YGaAs2 [P-4m2] by AM05 -> average volume per atom 28.1 A^3/atom
YAu2Ge2 [I4/mmm], at 6 GPa by r2SCAN+SOC -> average volume per atom 18.7 A^3/atom
BiSnAu3Sb [No. 63] by MACE-MPA-0 (machine-learned potential) -> average volume per atom 24.9 A^3/atom
SrMg2Ag4 [I4/mmm] by HSE06 -> average volume per atom 21.9 A^3/atom
V2CaO6 [No. 12], +0.5% uniaxial strain along [001] by MACE-MPA-0 (machine-learned potential) (remark: doubtful: it relaxed to a cell whose proportions differ from the given one's by over 8%) -> average volume per atom 16.2 A^3/atom
GdScO2 [R-3m], at 8 GPa by MACE-MPA-0 (machine-learned potential) -> average volume per atom 16.6 A^3/atom
CoNi3 [R-3m], +1.6% biaxial strain in the (0001) plane by MACE-MPA-0 (machine-learned potential) -> average volume per atom 11.2 A^3/atom
NaLaBi2O6 [R3] by SevenNet-0 (machine-learned potential) -> average volume per atom 16.0 A^3/atom
PdV2C [No. 160] by r2SCAN -> average volume per atom 11.7 A^3/atom
stannite Cu2ZnGeSe4 [I-42m] by CAM-B3LYP -> average volume per atom 22.3 A^3/atom; vs experiment: volume = 21.73 Å³/atom (diffraction)
BiMg2Na3O6 [No. 12] by r2SCAN -> average volume per atom 11.5 A^3/atom
Sc2MgSiO6 [No. 148] by MACE-MPA-0 (machine-learned potential) -> average volume per atom 10.2 A^3/atom
Al2NaS3I [No. 8] by mBEEF (remark: doubtful: the cell may not be fully relaxed) -> average volume per atom 26.6 A^3/atom
Na2KAs [No. 59] by PBEsol -> average volume per atom 29.3 A^3/atom
AlNiMoTi [No. 216] by HSE06 -> average volume per atom 13.9 A^3/atom
GaSr3PO3 [No. 194] by PBEsol -> average volume per atom 21.6 A^3/atom
Zn2Mg2S3Se [No. 6], +0.8% uniaxial strain along [010] by PET-MAD-S 1.6 (machine-learned potential) -> average volume per atom 22.0 A^3/atom
PtPdCr6N2 [No. 225] by MACE-MPA-0 (machine-learned potential) -> average volume per atom 11.2 A^3/atom
Ag2CuC3N3S3 [No. 8], +2.4% biaxial strain in the (001) plane by HSE06 -> average volume per atom 22.4 A^3/atom
ZB InP, -2.25% biaxial strain in the (110) plane by Vashishta (force field) -> average volume per atom 24.7 A^3/atom; vs experiment: unstrained InP (F-43m): volume = 25.41 Å³/atom (diffraction)
Zn5PbS4Te2 [No. 8] by PET-MAD-S 1.6 (machine-learned potential) -> average volume per atom 24.4 A^3/atom
MoSTe [No. 8], -1.5% uniaxial strain along [010] by r2SCAN+D3(BJ) -> average volume per atom 21.8 A^3/atom
Ga3AgAs2Te2 [No. 115] by PET-OMat-S (machine-learned potential) -> average volume per atom 27.6 A^3/atom
Zn2SnSiBiAs3 [No. 1] by SevenNet-l3i5 (machine-learned potential) -> average volume per atom 26.5 A^3/atom
Al4GaN3As2 [No. 160] by PBEsol -> average volume per atom 14.5 A^3/atom
A15 SnMo3 [No. 223] by TM -> average volume per atom 16.4 A^3/atom
PbSr4S5 [No. 87] by r2SCAN -> average volume per atom 27.4 A^3/atom
AlV3 [No. 65] by r2SCAN -> average volume per atom 13.7 A^3/atom
PbCdCu2S2Se2 [No. 5] by r2SCAN -> average volume per atom 23.7 A^3/atom
Ga3B4P7 [No. 119], -3% biaxial strain in the (100) plane by HISS -> average volume per atom 14.1 A^3/atom
MoTaAsP [No. 44] by PBEsol -> average volume per atom 15.6 A^3/atom
Co2LaGeP [No. 107] by PBEsol -> average volume per atom 15.7 A^3/atom